{"compound": "RuP2 (ruthenium phosphide)", "space_group": "No. 58", "system": "with the lattice vectors of RuAs2", "method": "PBEsol", "calculated Eg (direct) [eV]": 0.762}
{"compound": "InAl2PAs2", "space_group": "No. 119", "system": "under biaxial strain of +0.75% in the (001) plane", "method": "B3LYP", "calculated Eg (direct) [eV]": 2.450}
{"compound": "cadmoselite (CdSe)", "system": "pressure: 3 GPa", "experiment": "CdSe (P63mc) at ambient pressure: band gap 1.8 eV (295 K)", "method": "HSE06", "calculated Eg (direct) [eV]": 1.439}
{"compound": "dolomite CaMgC2O6", "system": "under biaxial strain of -3% in the (0001) plane", "method": "r²SCAN", "calculated Eg (direct) [eV]": 6.048}
{"compound": "ZnSe (zinc selenide)", "system": "under biaxial strain of +1% in the (001) plane", "experiment": "unstrained ZnSe (F-43m): band gap 2.67 eV (300 K, direct)", "method": "PBEsol", "calculated Eg (direct) [eV]": 1.155}
{"compound": "AlN (aluminum nitride)", "system": "under biaxial strain of -0.5% in the (0001) plane", "experiment": "unstrained AlN (P63mc): band gap 6.0 eV (direct)", "method": "PBE+D4", "calculated Eg (direct) [eV]": 4.358}
{"compound": "ordered GaP0.75As0.25", "space_group": "No. 115", "method": "GW (G₀W₀@PBE)", "calculated Eg (direct) [eV]": 2.124}
{"compound": "Ga2AlN3 (gallium aluminum nitride)", "space_group": "No. 119", "experiment": "Ga2AlN3 (alloy, P63mc): band gap 4.09 eV (film, photoluminescence peak)", "method": "PBEsol", "calculated Eg (direct) [eV]": 2.392}
{"compound": "Ca3PCl3", "space_group": "Pm-3m", "system": "+3% biaxial strain in the (001) plane", "method": "GW (G₀W₀@PBEsol)", "calculated Eg (direct) [eV]": 3.517}
{"compound": "CaAl2Si2-type BaMg2As2", "space_group": "P-3m1", "method": "GW (G₀W₀@PBE)", "calculated Eg (direct) [eV]": 2.274}
{"compound": "Al3PAs2", "space_group": "No. 156", "method": "PBE", "calculated Eg (direct) [eV]": 2.020}
{"compound": "cristobalite-type BPO4", "space_group": "I-4", "system": "at 4 GPa", "method": "HSE06@PBE", "calculated Eg (direct) [eV]": 10.12}